Calculated properties

Formula  Space group  System  Functional  Remark  Result  lab value
cubic GaN  -  -  AFQMC  -  volume 11.4 Å³/atom  GaN (P63mc): volume 11.52 Å³/atom (diffraction)
GaCu2BO4  I-4, No. 82  -  PBEsol  -  density of states within about 0.4 eV of the Fermi level 0.632 states/eV per atom; highest zone-centre vibration of the computed cell 866.3 cm⁻¹  -
rhombohedral FeBiO3  R3c, No. 161  +1% biaxial strain parallel to (10-10)  HSE06  -  net magnetic moment 0.00 μB/atom  FeBiO3 (perovskite): saturation moment per atom 0.01 μB (in a saturating field, 5 K, weak ferromagnetism of canted antiferromagnet, epitaxial film, SQUID magnetometry)
LaMg2Ca  Fm-3m, No. 225  -  PBEsol  -  electron-phonon coupling constant λ 0.435; electrons' mean free path at 300 K 3.923 nm  -
Na2KP  Pmmn, No. 59  +1.5% biaxial strain parallel to (001)  r2SCAN  -  lowest optical phonon at the zone centre (negative if imaginary) 52.64 cm⁻¹  -
MoWTeS2Se  Pm, No. 6  -  r²SCAN+rVV10  -  density 7.321 g/cm³; mean distance to the nearest neighbour 2.476 Å; lattice constant a 5.675 Å; lattice constant b 3.293 Å; lattice constant c 13.51 Å; β of the conventional cell 98.53 °  -
HfZrPtTe4S2  Cm  -  BLYP  -  calculated band gap 0.00 eV  -
RbBrF  I4/mmm  -  HISS  -  calculated band gap 4.37 eV  -
Ga3InSb3As  P3m1, No. 156  -  PBEsol  without LO-TO splitting  highest zone-center phonon frequency 239 cm-1  -
InAu  P6_3/mmc, No. 194  -  HSEsol+SOC  -  lowest optical phonon at the zone centre (negative if imaginary) 64.54 cm⁻¹  -
CaSrNI  P6_3mc, No. 186  -  DD-PBE0  -  calculated smallest direct gap 3.517 eV  -
SnZrSr2O6  Pm, No. 6  -  SevenNet-0 (machine-learned potential)  -  bulk modulus 59 GPa  -
TaSnF6  Fm-3m, No. 225  -  r²SCAN+rVV10  -  volume 21.1 Å³/atom  -
BaPb2F6  Immm  -  r2SCAN  -  calculated band gap 4.94 eV  -
Hf2VS3Se3  P3m1  -  vdW-DF-C09  -  largest spin moment on one atom 1.381 μB  -
Sn2PtSrSi  I4mm, No. 107  lattice parameters set to BaPtSn2Si values  PET-OMat-S (machine-learned potential)  -  lowest optical phonon at the zone centre (negative if imaginary) 67.52 cm⁻¹  -
PtIrScMg  P4mm, No. 99  -  PBEsol  doubtful  mean Fermi velocity 4.103 10⁵ m/s  -
LiSrO2  P4/mmm, No. 123  -  RPA@r²SCAN  -  formation energy -2.08 eV/atom  -
ordered Zr0.5Ti0.5S3  Pm, No. 6  sheared by +1.8% between the [010] and [001] axes  optB86b-vdW  -  calculated smallest direct gap 0.624 eV  -
BeAl2SiAs4  I-42m  -  HSE06  -  calculated smallest direct gap 1.837 eV  -
LaAg3Zn  Cm  -  PBEsol  -  mean distance from the Zn site to its 5 nearest neighbours 2.704 Å  -
RhRu  P-6m2, No. 187  -  OFR2  -  density of states within about 0.2 eV of the Fermi level 1.086 states/eV per atom; mean Fermi velocity 4.643 10⁵ m/s  -
Cd4MgS2Se3  R3m, No. 160  -  HSE06  -  calculated band gap 1.73 eV  -
Cd4MgS4Se  R3m  +2.4% biaxial strain in the (11-20) plane  HSE06  -  calculated smallest direct gap 1.598 eV  -